ordered Mg0.5Zn0.5O (P3m1, no. 156) by GGA-PBEsol => bulk elastic modulus 133 GPa
α-MnTe (P63/mmc), spins alternating (10-10) planes by GGA-PBEsol => theoretical energy gap 0.00 eV; vs lab value: MnTe (P63/mmc): band gap = 1.27 eV
ilmenite-type MnTiO3, -4.5% biaxial strain parallel to (0001), zero out-of-plane strain by GGA-PBEsol => theoretical energy gap 0.64 eV
Pb2SnTiO6 (Amm2), +1% biaxial strain in the (001) plane, other dimensions held by GGA-PBEsol => average nearest-neighbor distance 2.050 angstrom, smallest first-neighbour distance of titanium 1.789 angstrom, distance from titanium to the furthest atom in its first coordination sphere 2.263 angstrom
Zr2Ti2NbN5 (C2/m, no. 12), -3% isotropic strain within the (001) plane by LDA (VWN) => average DOS within approximately ±0.2 eV of the Fermi level 0.378 states/eV per atom
Cd4SSe2Te (P3m1), +2% biaxial strain in the (0001) plane, other dimensions held by GGA-PBEsol => E_strained − E_unstrained 6.784 meV/atom, ⟨σ_∥⟩ (tension positive) 2.058 GPa
ordered Mg0.25Zn0.75O (P3m1, no. 156), -3.6% isotropic strain within the (0001) plane by HSE06@PBE => theoretical minimum vertical band gap 2.830 eV; vs lab value: Mg0.25Zn0.75O (alloy, P63mc): band gap = 3.83 eV (film, optical absorption)
Ba2YTaO6 (P4/mmm), +2% uniaxial strain along [110] by GGA-PBEsol => a-axis lattice constant 6.009 angstrom, c-axis length 4.197 angstrom, mass density 7.020 g/cc, average nearest-neighbor distance 2.209 angstrom, smallest first-neighbour distance of yttrium 2.099 angstrom, distance from yttrium to the furthest atom in its first coordination sphere 2.311 angstrom
wurtzite GaN (P63mc) by PW91 (remark: without LO-TO splitting) => maximum zone-center phonon frequency (no LO-TO splitting) 652 cm-1; vs lab value: highest zone-centre phonon = 692 cm⁻¹ (300 K, inelastic x-ray scattering)
ordered W0.5Mo0.5SSe (P3m1, no. 156), +2.4% biaxial strain parallel to (0001), zero out-of-plane strain by rev-vdW-DF2 => E_strained − E_unstrained 16.64 meV/atom, ⟨σ_∥⟩ (tension positive) 5.458 GPa
ordered W0.5Mo0.5S1.75Se0.25 (P3m1, no. 156), external pressure of 0.5 GPa by rev-vdW-DF2 => volume 18.1 Å^3/atom
Mg3Na2P2S (P4/mmm, no. 123), at the lattice parameters of Mg3Ag2P2S by optB86b-vdW => average DOS within approximately ±0.2 eV of the Fermi level 0.219 states/eV per atom
rhombohedral BiFeO3, external pressure of 4 GPa by PBEsol+U => net spin moment 0.00 μ_B/atom; vs lab value: BiFeO3 (perovskite): saturation moment per atom = 0.01 μB (in a saturating field, 5 K, weak ferromagnetism of canted antiferromagnet, epitaxial film, SQUID magnetometry)
LaPd2Ge2 (I4/mmm, no. 139), ε_[100] = +1%, uniaxial by SevenNet-0 (machine-learned potential) => E_strained − E_unstrained 0.436 meV/atom, stress along the uniaxial loading direction (positive for tension) 0.705 GPa
hcp Mg (P63/mmc, no. 194) by r²SCAN => a-axis lattice constant 3.174 angstrom, c-axis length 5.141 angstrom, mass density 1.800 g/cc, average nearest-neighbor distance 3.157 angstrom, smallest first-neighbour distance of magnesium 3.157 angstrom, distance from magnesium to the furthest atom in its first coordination sphere 3.174 angstrom; vs lab value: a = 3.203, c = 5.202 Å (hexagonal), density = 1.74 g/cm³ (cast)
chalcopyrite AgInTe2 by HSE => theoretical energy gap 0.52 eV; vs lab value: band gap = 0.95 eV (chalcopyrite, thermal gap at 0 K)
HfZr5N6 (P-6m2, no. 187), -2.4% isotropic strain within the (11-20) plane by GGA-PBE => out-of-plane strain normal to (11-20) 1.400 %
Rb2Pd3Te4 (Fddd, no. 70), ε_[100] = +2%, uniaxial by MACE-MPA-0 (machine-learned potential) => E_strained − E_unstrained 0.632 meV/atom, stress along the uniaxial loading direction (positive for tension) 0.329 GPa
ordered Ga0.5Al0.5N (P3m1, no. 156), P3m1 atomic arrangement with 17% mixed pairs by GGA-PBEsol => theoretical energy gap 2.56 eV
h-BN by GW (G₀W₀@PBE) => theoretical minimum vertical band gap 4.928 eV; vs lab value: BN (hexagonal layered, P63/mmc): smallest direct gap = 6.36 eV (film, 300 K, photocurrent excitation spectroscopy)
ordered BiSbTe1.5Se1.5, two-dimensional (2D) nanosheet, both in-plane lattice constants changed by -1.6% by HSE06@PBE => theoretical minimum vertical band gap 1.114 eV
ordered Cs0.5Rb0.5LuSe2 (P1, no. 1) by PBE+D3(BJ) => hole effective mass (harmonic mean over directions) 0.397 mₑ
fluorite-type SiO2 by SevenNet-l3i5 (machine-learned potential) => volume 8.0 Å^3/atom; vs lab value: SiO2 (P3221): volume = 12.57 Å³/atom (diffraction)
ordered Ba0.5Sr0.5TiO3 (Fm-3m, no. 225) by HSE03 => theoretical minimum vertical band gap 2.960 eV; vs lab value: Ba0.5Sr0.5TiO3 (alloy, Pm-3m): smallest direct gap = 3.96 eV (film, optical transmittance)